DFT results

formula & symmetry & theory & volume [Å³/atom] & experimental value \\
\hline
Co5Te8 & P-3m1 & r²SCAN & 21.6 & - \\
cubic Lu4N3 & I-43m, cubic & PBEsol & 15.1 & - \\
VB2O5 & C2 & r²SCAN+U & 9.9 & - \\
trigonal Zn2Cu & P-3m1, trigonal & r²SCAN+rVV10 & 12.7 & - \\
RbHg3Cd3GeAs3S12 & R3 & r²SCAN+rVV10 & 25.3 & - \\
SrV2O5 & Pmmn & r²SCAN+U & 13.3 & - \\
monoclinic SnIn3ZnN5 & P21, monoclinic & r²SCAN+rVV10 & 14.6 & - \\
trigonal BiSbPo & P3m1, trigonal & r²SCAN+rVV10 & 34.5 & - \\
NiAs-type magnesium monosulfide & - & HSE06 & 17.6 & MgS (Fm-3m): volume 17.61 Å³/atom (diffraction) \\
tetragonal Zr8Pb16Ba9O25Se2S14 & I4/mmm, tetragonal & r²SCAN & 20.3 & - \\
monoclinic ordered SiTe0.5S1.5 & P21, monoclinic & r²SCAN+rVV10 & 26.2 & - \\
CoTe & F-43m & r²SCAN+rVV10 & 25.7 & - \\
trigonal ThNa2As2 & P-3m1, trigonal & r²SCAN+rVV10 & 26.1 & - \\
Ti3Be2C4 & R-3m & r²SCAN & 9.0 & - \\
orthorhombic CdSbAs & I212121, orthorhombic & r²SCAN & 28.4 & - \\
CdZnAs2 & Pca21 & r²SCAN & 21.7 & - \\
Zn5Ga & P-62m & PBEsol & 14.8 & - \\
rhombohedral Zr2BS & R-3m, rhombohedral & r²SCAN & 16.5 & - \\
hexagonal NiRaO3 & P63/mmc, hexagonal & HSE06 & 13.9 & - \\
Cs6MnHfO6 & P21 & r²SCAN+U & 25.0 & - \\
NaLaSn6 & Fm-3m & r²SCAN & 27.1 & - \\
trigonal SnIn2Te2Se2 & P-3m1, trigonal & r²SCAN+rVV10 & 33.5 & - \\
Ca3Y2C10 & C2/m & r²SCAN & 14.9 & - \\
triclinic Zr13Mg4O30 & P-1, triclinic & r²SCAN & 11.7 & - \\